{"compound": "CuPtAg4", "space_group": "C2/m", "method": "PBEsol", "elastic Debye temperature [K]": 240.5}
{"compound": "hexagonal InTi4MgN2", "space_group": "P-6m2", "method": "PET-MAD-S 1.6 (machine-learned potential)", "remark": "without LO-TO splitting", "top optical phonon [cm⁻¹]": 574}
{"compound": "triclinic Sn2ZnBeP2As2", "space_group": "P1", "method": "HSE06", "theoretical band gap [eV]": 1.5}
{"compound": "cubic BiSnAg4", "space_group": "F-43m", "method": "HSE06", "remark": "without LO-TO splitting", "top optical phonon [cm⁻¹]": 204}
{"compound": "orthorhombic CdMgSSe", "space_group": "Pmc21", "method": "r2SCAN+D3(BJ)", "static permittivity": 8}
{"compound": "Li2Sr2PAs", "space_group": "P-6m2", "method": "LDA", "bulk modulus [GPa]": 49}
{"compound": "hexagonal ScSeF", "space_group": "P63/mmc", "method": "PET-MAD-S 1.6 (machine-learned potential)", "lowest optical phonon at the zone centre (negative if imaginary) [cm⁻¹]": 93.27}
{"compound": "rhombohedral PbCsBr3", "space_group": "R-3c", "experiment": "PbCsBr3 (Pnma): volume = 39.83 Å³/atom (diffraction)", "method": "HSE06", "volume [Å³ per atom]": 42}